Simulation summary

Calculations on K2SCl6 [C2/m] with r2SCAN yield a min. internuclear distance of 2.322 Å.
Calculations on HfZr2TiMo2O12 [P1] with vdW-DF yield a maximum site-projected spin moment of 1.510 Bohr magnetons.
Calculations on a (100)-oriented slab of Sr2In2O5 (thickness ≈ 14 Å, indices referred to the ordered cell, Ba substituted for the outermost Sr) with HISS yield a calculated band gap of 3.28 eV.
Calculations on a Sn dopant on a vanadium site (Sn_{V}) in CaV2O6 [C2/c] (substituted fraction x = 1/8) with PBEsol yield a total magnetic moment per cell of 1 Bohr magnetons and a maximum site-projected spin moment of 0.597 Bohr magnetons.
Experiment gives bulk UGe3 (Pm-3m) a band gap of 0 eV (a metal, no gap). With PBEsol, we obtain for the (111) surface of UGe3 [Pm-3m] (4.8 Å film) a calculated band gap of 0.00 eV.
Calculations on a (110)-oriented MoGeSi surface [P4/mmm] (film thickness 4.6 Å) with PBEsol yield a density of states within about 0.2 eV of the Fermi energy of 0.800 states/eV per atom.
With HISS+SOC, we obtain for a (110)-oriented TiPtAu surface [I4mm] (film thickness 11.8 Å) a vacuum work function of 4.95 eV.
With PBEsol, we obtain for the (110) surface of VCr [Imma] (3.5 Å film) (remark: doubtful) a density of states within about 0.2 eV of the Fermi energy of 1.332 states/eV per atom.
With SCAN, we obtain for the (100) surface of KHBr2 [I4/mcm] (7.3 Å film) (remark: doubtful: it includes the strain energy of another functional's geometry) a specific surface energy of 0.10 J m-2.
With PBEsol, we obtain for a neutral La vacancy defect (VLa) in LaTiGe3 [P6_3/mmc] (30-atom supercell, elemental reference states) a formation enthalpy of 4.72 eV.
With r2SCAN, we obtain for neutral Cu at an interstitial site (Cu_{i}) in MoVS3Se [Pmm2] (24-atom simulation cell) a density of states within about 0.4 eV of the Fermi energy of 0.413 states/eV per atom.
With HSE06, we obtain for a Ge dopant on an As site (GeAs) in In7As2Sb5 [C2/m] (substituted fraction x = 1/6) (remark: doubtful) a substitution energy of 0.88 eV.